Nb2CaO6 (space group C2/m, #12)
functional: r2SCAN+D3(BJ)-ATM
remark: doubtful: it includes the strain energy of another functional's geometry
E_form: -3.13 eV/atom
experiment: Nb2CaO6 (Pbcn): formation enthalpy = -2675.2 kJ/mol (298 K)

PdInSn (space group Ima2)
functional: HSE06
E_form: -0.50 eV/atom

RuCuAg2 (space group P4mm, #99)
functional: MACE-MPA-0 (machine-learned potential)
average volume per atom: 15.4 A^3/atom

AuPd2Zr (space group I4/mmm, #139), at 10 GPa
functional: r²SCAN
lowest q = 0 optical phonon frequency ν_opt (minus sign if imaginary): 133.7 cm^-1

Cu3KSe2 (space group P-3m1, #164)
functional: PBEsol
Debye temperature from elastic constants: 183.6 K

SrBaSi8O18 (space group P312, #149)
functional: PBEsol
isotropic aggregate VP: 8.100 km/s
transverse wave speed cT in a polycrystalline solid: 4.510 km/s
Debye temperature from elastic constants: 650.9 K

SbTeBr (space group P2_1/m, #11)
functional: AFQMC
E_coh per atom: 2.566 eV/atom

Rb2CsTcO4 (space group I-4)
functional: HSE06
computed bandgap: 2.27 eV

AlZnSc2 (space group P4/mmm, #123)
functional: HSE06
average volume per atom: 19.0 A^3/atom

Y2CBr2 (space group R-3m, #166)
functional: HSE06+D3(BJ)
E_form: -1.68 eV/atom

Li2CsSb (space group R-3m, #166)
functional: r²SCAN
hole effective mass mh* harmonically averaged over directions: 0.357 m0

In5GaAs2P2Sb2 (space group C2)
functional: WC
remark: doubtful: it includes the strain energy of another functional's geometry
E_form: -0.14 eV/atom

GaInTe3 (space group Cmc2_1, #36)
functional: PET-OMat-S+D3(BJ) (machine-learned potential)
highest Γ-point phonon frequency of the simulation cell: 218.9 cm^-1

CaSrBa2O4 (space group P2/m, #10), +3.6% shear strain between [100] and [010]
functional: r²SCAN
average nearest-neighbour interatomic distance: 2.557 Å
distance from oxygen to the closest atom in its first coordination shell: 2.492 Å
d_max from O to its first coordination shell: 2.749 Å

Cu2MgBa (space group R3m, #160)
functional: SevenNet-l3i5 (machine-learned potential)
C44: 9.83 GPa
ν (Hill average): 0.328
isotropic aggregate VP: 3.419 km/s
transverse wave speed cT in a polycrystalline solid: 1.729 km/s
Debye temperature from elastic constants: 196.9 K

Ga2Cu2Se3S (space group C2, #5)
functional: evGW0@r2SCAN
computed direct band gap: 1.110 eV
experiment: CuGaS0.5Se1.5 (alloy, I-42d): band gap = 1.87 eV (experimental value quoted from Samanta)

MnO (space group Cmc2_1, #36), -3% biaxial strain in the (001) plane
functional: PBEsol
remark: doubtful: it relaxed to a cell whose proportions differ from the given one's by over 8%
average volume per atom: 11.6 A^3/atom
experiment: unstrained MnO (Fm-3m): volume = 10.97 Å³/atom (diffraction)

SnCeO4 (space group P4/mmm, #123), 1 + 1 superlattice
functional: LDA
remark: doubtful
hole effective mass mh* harmonically averaged over directions: 1.365 m0

BaNa2SiS4 (space group I-42m, #121)
functional: PBEsol
total (electronic + ionic) dielectric constant: 10.4

LiSr2LaSe4 (space group P2/m)
functional: HISS
conduction-band effective mass: 0.43 m0

HgSrKP (space group F-43m, #216)
functional: LDA
computed direct band gap: 0.931 eV

InK5O2S (space group P4/mmm, #123)
functional: PBEsol
bulk elastic modulus: 22 GPa

Ni5AlAs (space group P4/mmm)
functional: optB86b-vdW
average volume per atom: 12.0 A^3/atom

MnSiO3 (space group R-3), -0.8% biaxial strain in the (0001) plane
functional: PBEsol+U
computed direct band gap: 4.074 eV

Sn2CuAuPt4 (space group Amm2, #38)
functional: r²SCAN
density of states within about 0.2 eV of the Fermi energy: 0.337 states/eV per atom

Li6Br2ICl3 (space group P1, #1)
functional: PBEsol
total (electronic + ionic) dielectric constant: 4.9

trigonal BaSi2, +0.75% biaxial strain in the (0001) plane
functional: PBEsol
resistivity ρ at 300 K: 28.2 micro-ohm cm

geikielite (TiMgO3), -4.5% uniaxial strain along [0001]
functional: r²SCAN
E_strained − E_unstrained: 17.09 meV per atom
applied uniaxial stress (σ > 0 for tension): -11.53 GPa

CsHO (space group Cmc2_1, #36), +3% biaxial strain in the (001) plane, other dimensions held
functional: r2SCAN+D3(BJ)
remark: without LO-TO splitting
top zone-centre optical mode: 3647 cm^-1

Mn2N (space group P6_3/mmc, #194), at 4 GPa
functional: LAK
average volume per atom: 8.8 A^3/atom

KBiSSe (space group R3m)
functional: PET-MAD-S 1.6 (machine-learned potential)
average volume per atom: 29.0 A^3/atom

HgCdCs4Br2 (space group Amm2, #38)
functional: HSE06
E_form: -1.01 eV/atom